Calculated properties

| Formula | Symmetry | Case | experiment | Functional | Remark | Result |
|---|---|---|---|---|---|---|
| C3Br5AuClN | P21/m | - | - | HSE06+D3 | - | mean NN distance 1.738 Å; mean first-shell distance at the Br site 1.937 Å |
| ordered LuTe0.5S0.5 | P63/mmc | - | - | SCAN+rVV10 | - | near-Fermi-level density of states (DOS, window half-width ≈ 0.2 eV) 0.224 states/eV per atom; ΔE relative to R-3m -49.50 meV atom⁻¹ |
| Sn3SSeTe | C2 | C2 order with 71% unlike pairs | - | PBEsol | doubtful: it relaxed to a cell whose proportions differ from the given one's by over 8% | cell volume per atom 27 A^3/atom |
| anticotunnite Mg2Ge | - | -1.6% biaxial strain in the (001) plane | unstrained Mg2Ge (Fm-3m): band gap = 0.57 eV (0 K, indirect) | AM05 | - | theoretical energy band gap 0.0 eV |
| LaAgSeSO8 | P3m1 | -2.4% biaxial strain in the (0001) plane | - | r2SCAN | - | energy difference ΔE with respect to the unstrained lattice 6.617 meV atom⁻¹; mean biaxial stress (tension positive) -2.713 GPa |
| Mg2SnSiN4 | I-4 | - | - | r2SCAN | - | lowest q = 0 optical phonon frequency ν_opt (minus sign if imaginary) 235.4 cm-1; average electronic part of the relative permittivity 4.807; directionally averaged long-wavelength refractive index 2.192; birefringence Δn (ne − no) 0.083 |
| CaYCo2Si | Imm2 | on the lattice of CaYCo2Ga | - | PBEsol+DMFT | - | long-time d-shell moment in the paramagnet (maximum over sites) 0.330 μB; largest instantaneous d-shell magnetic moment 1.398 μB; quasiparticle mass renormalization 1.539 |
| Hf3Fe4Al | R-3m | - | - | rev-vdW-DF2 | doubtful: it includes the strain energy of another functional's geometry | heat of formation -0.4 eV atom⁻¹ |
| CuAl3P2S2 | P-4m2 | - | - | PBEsol+U+SOC | without LO-TO splitting | highest Γ-point phonon frequency 481 cm-1 |
| SiSSe | P21/c | +2% uniaxial strain along [001], other dimensions held | - | r²SCAN+D3(BJ) | - | strong optical absorption onset E_onset at 10 μm⁻¹ 3.795 eV; 589 nm reflectivity 17.66 %; 589 nm refractive index 2.450; extinction coefficient at 589 nm 0.000; 193 nm refractive index 2.469; extinction coefficient at 193 nm 1.541 |
| Rb2SnPbAsBi | P3m1 | P3m1 order with 0% unlike pairs | - | Hartree-Fock | - | theoretical energy band gap 3.9 eV |
| SiO2 | P6322 | -0.8% uniaxial strain along [0001] | unstrained SiO2 (P42/mnm): optical gap = 8.75 eV (single crystal, 290 K, optical absorption threshold) | RS-DDH | - | theoretical direct band gap 9.986 eV |